Calculated properties

In experiments on BrF3 (Cmc21), the volume is 16.07 Å³/atom (diffraction). Within HSE06+D3, BrF3 (space group Cmc21, no. 36) is found to have an average volume per atom of 16.8 Å^3/atom.
In the lab, KCuTe (P63/mmc) shows a volume of 28.57 Å³/atom (diffraction). KCuTe (space group P63/mmc, no. 194) was studied in r2SCAN, where its average volume per atom equals 28.6 Å^3/atom.